Calculated properties

Pb2BrCl3 (C2/m) / r2SCAN with spin-orbit coupling / proportion of Rashba-type spin texture at the CB edge calculated with r²SCAN 0.00 % / valley splitting Δv of the valence band edge at the r²SCAN level 0.000 meV
Ba₄Zn₄N (#139) / r2SCAN+rVV10 / calculated VBM–CBM gap 0.00 eV
ZnBe2S3 (Cc) / r2SCAN+U, scaled to measurement / r²SCAN+U emission energy Eem of Mn²⁺ 2.10 eV
ScTi₃N (#31) / r2SCAN / shear modulus μ 59 GPa / elastic modulus (E) 151 GPa
RbBa₇Ta₁₆O₄₈ (#162) / r2SCANh / calculated VBM–CBM gap 0.00 eV
Ag2CdSiS4 (Pmn21) / DD-RSH-CAM with spin-orbit coupling / offset of the lowest direct gap above the band gap calculated with DD-RSH-CAM 0.00 eV
RbSbSe₂ (#2) / an optimally tuned hybrid (PBE-based) / tuned SR EXX fraction 31.7 % / spread of the WF selected for tuning 2.55 Å²
BaTe₂O₆ (#63), face: (0 1 0) / a search for surface states (r2SCAN) / calculated energy range of the band gap covered by surface states 0.04 eV / calculated extension of filled surface states into the gap from the valence band edge 0.00 eV / calculated extent of unoccupied surface states into the band gap 0.04 eV
U2Ni2Sn (P4/mbm), interstitial H / r2SCAN / E_bind (single H interstitial) 0.37 eV / ΔV_rel(H_i) 3.2 Å³ / net spin moment change of the simulation cell after inserting one hydrogen atom 0.10 μB
PdIn₇Se₂₀ (#1) / r2SCAN+rVV10 / shear modulus μ 11 GPa / elastic modulus (E) 27 GPa
Ta₄N₅ (#87) / PBEsol / shear modulus μ 186 GPa / elastic modulus (E) 467 GPa
Hf3C2N (P-3m1) / PBEsol / calculated VBM–CBM gap 0.00 eV
HgCd4Te5 (I-4) / HSE06 / calculated VBM–CBM gap 1.17 eV; vs experiment: HgCd4Te5 (alloy, F-43m): band gap 1.05 eV (300 K, optical transmission)
Hf₂ZrGaN(011) surface (#63) / r2SCAN / surface energy 2.08 J/m2
Nb₈Rh(3-1-21) surface (#148) / r2SCAN / work function φ 3.70 eV
orthorhombic CaZrO3 (Pnma), (010) surface / r2SCAN / surface energy 1.30 J/m2
Ga₂₄HfGe₅O₄₈ (#10) / r2SCANh / formation energy -2.11 eV atom⁻¹
Pr₃P₂Se (#164) / r2SCAN / atomic volume 26.9 Å³/atom
Ag₃SbTe₂S₂ (#5) / r2SCAN+rVV10 / formation energy -0.07 eV atom⁻¹
Ag₂InTe₃ (#9) / r2SCAN+rVV10 / magnetic moment 0.00 Bohr magnetons per atom
YPdGa2 (Cmcm), face: (0 1 0) / r2SCAN+rVV10 / surface energy of the most stable (010) termination 1.43 J/m2
Dy₃GaO₆ (#36) / G₀W₀@r2SCAN (remark: 4f levels left out) / calculated QP gap at the G0W0 level 5.97 eV
CaPdBi (Pnma) / r2SCAN / bulk modulus K 66 GPa
CaMgZn(120) surface (#38) / r2SCAN / surface energy 0.77 J/m2
MgGaAlO₄ (#91) / HSE06 / calculated lowest direct bandgap 5.60 eV
Au3SbSe2S2 (C2) / HSE06 / calculated lowest direct bandgap 1.34 eV / calculated fundamental gap including spin–orbit effects 1.14 eV
ScRhSi₂(101) surface (#62) / r2SCAN / surface energy 1.74 J/m2
ordered Sr₀.₀₆₂₅Ca₀.₉₃₇₅CuO₂ (#139) / r2SCAN+U / maximum local magnetic moment 0.55 μB / saturation magnetisation μ_0M_s 0.00 T
Ba₂BiSb₂ (#71) / r2SCAN+rVV10 / atomic volume 36.6 Å³/atom; vs experiment: volume 36.55 Å³/atom (293 K, diffraction)
MnNiSi2 (P21) / r2SCAN / crystallographic density Dx 6.26 g/cm3 / energy above the lowest-energy combination of other phases 29 meV/atom / E_coh 4.69 eV atom⁻¹ / density of states at the Fermi energy 0.18 per eV per atom
CdInSbTe(010) surface (#31) / r2SCAN+rVV10 / surface energy 0.36 J/m2
Sr₃Ga₃N₅ (#2) / HSE06 / calculated lowest direct bandgap 2.62 eV / calculated fundamental gap including spin–orbit effects 2.62 eV